At the r2SCAN level, the (10$\bar{1}$) surface of Ga$_{4}$As$_{2}$O$_{9}$ (space group P2/m) shows a specific surface energy of 0.81 J/m².

According to HSE06, VO2F (space group P3121) has a net magnetic moment μ of 0.00 μB per atom.

At the a learned potential, on slabs that it relaxed and DFT didn't level, RuIr (space group P$\bar{6}$m2) (face: (0 0 1)) shows an area-weighted surface energy of the Wulff shape (MLIP-relaxed slabs, no DFT relaxation) of 3.47 J/m², a percentage area of the dominant form in the equilibrium habit, from slabs optimised with a machine-learned interatomic potential and not DFT of 49 %, an equilibrium crystal shape (ECS) flatness (slabs relaxed by ML potential, not DFT) of 1.04, a Wulff shape elongation (MLIP-relaxed slabs, no DFT relaxation) of 1, a sphericity of the equilibrium crystal shape from slabs relaxed with a machine-learning potential rather than DFT of 0.95 and an A({001})/A$_{total}$ in the Wulff construction (slabs relaxed by MLIP only, not DFT) of 15 %.

According to PBEsol, Cs$_{2}$SiTe$_{3}$ (space group C2/m) has a mean surface energy of the equilibrium morphology of 0.11 J/m², a degree of flatness of the equilibrium particle shape of 1.23, an elongation of the equilibrium morphology of 1.45, a Wadell sphericity of the Wulff polyhedron of 0.86 and an E$_{form}$ (5 nm NP) of -0.633 eV per atom.

At the r2SCAN level, Ta6W5Hg2 (space group I4/mmm) shows a net magnetic moment μ of 0.00 μB per atom.

At the r2SCAN level, the (100) surface of V2O4(SeO3) (space group P212121) shows a specific surface energy of 0.19 J/m².

According to r2SCAN, the (11$\bar{2}$3) surface of Hf$_{2}$W$_{3}$Ru (space group R$\bar{3}$m) has a specific surface energy of 3.02 J/m².

According to r2SCAN, the (111) surface of ZrTl (space group Cmcm) has a specific surface energy of 0.98 J/m².

According to HSE06, Gd$_{2}$Cr$_{3}$O$_{12}$ (space group Pba2) has a calculated bandgap energy of 3.55 eV.

At the evGW0 from r2SCAN level, OsInGa (space group Fdd2) shows an evGW0 direct band gap of 1.05 eV.

At the r2SCAN+D4 level, BiTe$_{3}$ (space group Cmcm) shows a net magnetic moment μ of 0.00 μB per atom.

At the HSE06 level, Mn$_{3}$O$_{4}$ (space group I4$_{1}$/amd) shows a formation energy of -1.97 eV per atom. As measured, it has a formation enthalpy of -336.5 kcal/mol.

According to r2SCAN, LiBeGa$_{3}$As$_{4}$ (space group I222) has a density of 4.90 g/cm3, an E$_{hull}$ (compound itself excluded from the hull) of 46 meV/atom and a cohesive energy per atom of 3.27 eV per atom.

According to r2SCAN, MgHfPtZn (space group F$\bar{4}$3m) has a modulus of elasticity in shear of 50 GPa and a Young modulus of 134 GPa.

At the r2SCAN level, Ni2Pt3 (space group R-3m) shows a density of 16.82 g/cm3, a cohesive energy per atom of 5.32 eV per atom and an electronic DOS g(E$_{F}$) of 0.865 per eV per atom.

At the r2SCAN level, TaN (space group P6$_{3}$/mmc) shows a net magnetic moment μ of 0.00 μB per atom.

According to r2SCAN, Mn$_{4}$Pd (space group Immm) has a largest atom-resolved magnetic moment of 3.94 Bohr magnetons, a J$_{s}$ of 0.00 T, a magnitude of the spin polarization at the Fermi level of 0.00 % and a ferromagnetic stabilization energy relative to the lowest competing magnetic order of -230 meV per magnetic atom.

At the r2SCANh level, AgPN2 (space group I-42d) shows a V/N of 11.0 Å³ per atom.

At the HSE06 level, CsDyMgSe$_{3}$ (space group Cmcm) (remark: 4f levels left out) shows a calculated bandgap energy of 3.33 eV.

At the r2SCAN+U level, ScRhV2O8 (space group Pnnm) shows a formation energy of -2.41 eV per atom.

At the spin-polarised G0W0@r2SCAN level, AgSnF6 (space group P-1) (start: r²SCAN) shows an energy of the lowest unoccupied d state above the CBM (G0W0 from r2SCAN) of 0.00 eV.

At the HSE06 level, MgTiO$_{2}$ (space group P6$_{3}$/mmc) shows a calculated direct band gap of 2.24 eV.

According to r2SCAN, Sb$_{2}$SiO$_{5}$ (space group Cmc2$_{1}$) has a formation energy of -1.95 eV per atom.

According to r2SCAN+rVV10, CsSi (space group I$\bar{4}$2m) has a V/N of 41.2 Å³ per atom. As measured, CsSi (P-43n) has a volume of 38.53 Å³/atom (293 K, diffraction).

At the r2SCAN level, NaNi$_{30}$Zn$_{20}$InGe$_{4}$ (space group C2/m) shows a modulus of elasticity in shear of 57 GPa and a Young modulus of 154 GPa.

At the r2SCAN level, NbWB (space group Fmmm) shows a calculated bandgap energy of 0.00 eV.

At the r2SCAN+rVV10 level, GeSe (space group R$\bar{3}$m) shows a calculated direct band gap of 0.27 eV. When GeSe (orthorhombic layered, Pnma) is measured, the smallest direct gap is 1.21 eV (300 K, photoreflectance).

According to HSE06+D3, Bi$_{3}$Al$_{3}$Mo$_{2}$Se$_{13}$ (space group P312) has a V/N of 24.3 Å³ per atom.

At the G0W0 with spin-orbit coupling level, CdZnGe$_{2}$P$_{4}$ (space group I$\bar{4}$) shows a calculated bandgap energy of 1.86 eV.

According to r2SCAN, Zn$_{2}$AuScO$_{4}$ (space group P$\bar{3}$m1) has a K$_{0}$ of 151 GPa.

At the r2SCAN+U level, BeV2O6 (space group C2/c) shows a calculated bandgap energy of 2.97 eV.

At the HSEsol level, delafossite CuGaO$_{2}$ (space group R$\bar{3}$m) shows a formation energy of -1.50 eV per atom.